DFT results

ordered Cd$_{0.25}$Zn$_{0.75}$S$_{0.25}$Se$_{0.75}$ [P3m1, no. 156] | hybrid DFT (HSE06) | volume: 23.7 Å³ per atom
Zr$_{2}$N$_{2}$Se [P6$_{3}$/mmc, no. 194] | DFT (r2SCAN) | volume: 15.3 Å³ per atom
perovskite RbCaH$_{3}$ | hybrid DFT (HSE06) | volume: 18.6 Å³ per atom [measured: volume = 18.80 Å³/atom (diffraction)]
HgCd4SSe4 [Imm2] | PET-OMAD-S (machine-learned potential) | volume: 27.6 Å³ per atom
Zr2TaNbGe2 [Immm], +3% biaxial strain in the (001) plane | DFT-PBEsol | volume: 19.0 Å³ per atom
CdPbPAs [R3m] | OFR2 | volume: 28.0 Å³ per atom
NbCoMo$_{4}$ [Cmm2, no. 35], (001) in-plane biaxial strain of +2.4% | hybrid DFT (HSE06) | volume: 15.2 Å³ per atom
TiSiC2 [P3m1], at 6 GPa | DFT-PBEsol | volume: 11.1 Å³ per atom
Ba$_{2}$H$_{2}$BrI [P4mm, no. 99] | r2SCAN+D3(BJ) | volume: 27.1 Å³ per atom
CdIn$_{2}$Te$_{2}$Se$_{2}$ [C2, no. 5] | r2SCAN+D3(BJ) | volume: 32.1 Å³ per atom
Cu8SeO3 [F-43m] | DFT-PBEsol | volume: 14.9 Å³ per atom
CaMgZn$_{2}$Bi$_{2}$N$_{6}$ [P1, no. 1] | DFT (r2SCAN) | volume: 14.9 Å³ per atom
Cl [Cmce, no. 64], at p = 8 GPa | PET-OMAD-S+D3(BJ) (machine-learned potential) | volume: 18.3 Å³ per atom [measured: Cl (Cmce) at ambient pressure: volume = 29.12 Å³/atom (160 K, diffraction)]
CrPt$_{2}$Pd [P4/mmm, no. 123] | SevenNet-l3i5 (machine-learned potential) | volume: 15.0 Å³ per atom
CdI2-type SiS$_{2}$ [P-3m1, no. 164], +1.5% uniaxial strain parallel to [11-20] | rev-vdW-DF2 | volume: 18.5 Å³ per atom [measured: unstrained SiS2 (I-42d): volume = 21.34 Å³/atom (diffraction)]
L12 TiCo3 [Pm-3m] | DFT (r2SCAN) (remark: doubtful) | volume: 11.5 Å³ per atom [measured: volume = 11.38 Å³/atom (diffraction)]
Sc$_{2}$InAl$_{3}$N$_{6}$ [Pm, no. 6] | PET-OMat-S (machine-learned potential) | volume: 10.2 Å³ per atom
ZnSnO$_{3}$ [R32, no. 155] | DFT (r2SCAN) | volume: 11.4 Å³ per atom
SiGe$_{4}$C [P3m1, no. 156], at p = 3 GPa | DFT (LDA) | volume: 17.4 Å³ per atom
ordered In$_{0.2}$Al$_{0.8}$P$_{0.2}$As$_{0.8}$ [R3m, no. 160], (0001) in-plane biaxial strain of +1% | DFT-PBEsol | volume: 23.7 Å³ per atom
InGa5B2Sb8 [R3m], -3% uniaxial strain along [11-20] | r2SCAN+D3(BJ)-ATM+SOC | volume: 26.1 Å³ per atom
TaTiZnGa [I-4m2] | DFT-PBEsol | volume: 15.3 Å³ per atom
Ti8Pd [I4/mmm] | EAM (force field) (remark: doubtful: it relaxed to a cell whose proportions differ from the given one's by over 8%) | volume: 17.6 Å³ per atom
Sc3Ti3W2Zn4 [I4/mmm] | DFT (r2SCAN) | volume: 17.2 Å³ per atom
Ru$_{2}$PdAl$_{3}$ [Cmmm, no. 65] | SevenNet-l3i5 (machine-learned potential) | volume: 13.7 Å³ per atom
RbKMgH$_{4}$ [I4mm, no. 107], at p = 10 GPa | PBEsol+D4 | volume: 12.3 Å³ per atom
AlB$_{4}$N$_{5}$ [R3m, no. 160], at p = 20 GPa | r2SCAN-L | volume: 6.4 Å³ per atom
Ca$_{2}$MgAsSb [Cmc2$_{1}$, no. 36], at p = 6 GPa | DFT (r2SCAN) | volume: 24.9 Å³ per atom
MgPt$_{3}$ [Fmmm, no. 69] | vdW-DF2 | volume: 17.2 Å³ per atom [measured: MgPt3 (P4/mmm): volume = 14.00 Å³/atom (diffraction)]
AlBN$_{2}$ [P-4m2, no. 115] | PET-OMat-S (machine-learned potential) | volume: 8.1 Å³ per atom
CsLi2VO4 [I-42m] | PET-MAD-S 1.6 (machine-learned potential) | volume: 14.6 Å³ per atom
ordered Ba$_{2.5}$Sr$_{0.5}$Zn [I4/mmm, no. 139] | PET-MAD-S 1.6 (machine-learned potential) | volume: 47.1 Å³ per atom